At the hybrid DFT (HSE06) level, Al4As3InSb2 (I-4m2) shows a calculated band gap of 1.36 eV. According to DFT (r2SCAN), TiO (P-62m) (+1.5% biaxial strain in the (0001) plane) has a calculated band gap of 0.00 eV. At the DFT (r2SCAN) level, MoNTa (P4/nmm) (under uniaxial strain of +1% in the [001] direction) shows a calculated band gap of 0.00 eV. At the DFT (r2SCAN) level, TaNb2WCo8 (P3m1) shows a calculated band gap of 0.00 eV. At the DFT-PBEsol level, Al4LuNb2 (I4/mmm) (+1% (001) biaxial strain) shows a calculated band gap of 0.00 eV. According to hybrid DFT (HSE06), strontium oxide (SrO) (Pm-3m) (at p = 5 GPa) has a calculated band gap of 4.29 eV. Measurements on SrO (NaCl type, Fm-3m) at ambient pressure find a band gap of 6.0 eV (approximate). According to TM, CH3Cl3Sn (Pnma) (under +3.6% shear between [001] and [010]) has a calculated band gap of 3.99 eV. At the DFT-PBEsol level, InB4NP4 (R3m) shows a calculated band gap of 0.00 eV. At the BLYP level, Cu3SbSe4 (Fmm2) shows a calculated band gap of 0.00 eV. In experiments on Cu3SbSe4 (I-42m), the band gap is 0.31 eV. According to mBEEF, ordered HfS1.2Te0.8 (P3m1) (under biaxial strain of +2.25% in the (0001) plane, other dimensions fixed) has a calculated band gap of 0.18 eV. At the revTPSS level, HfWSe4 (P2/m) shows a calculated band gap of 0.00 eV. According to CAM-B3LYP, Al3BAs4 (R3m) has a calculated band gap of 4.19 eV. According to sX-LDA, C52H46O4 (P-1) has a calculated band gap of 2.29 eV. At the hybrid DFT (HSE06) level, SC16 gallium arsenide (+1.6% (001) biaxial strain) shows a calculated band gap of 0.00 eV. Measurements on unstrained GaAs (F-43m) find a band gap of 1.5 eV (0 K). At the AM05 level, Fe2Te3 (R-3) shows a calculated band gap of 0.00 eV. At the rev-vdW-DF2 level, CClN (Pmmn) (same cell size and shape as CBrN) shows a calculated band gap of 5.64 eV.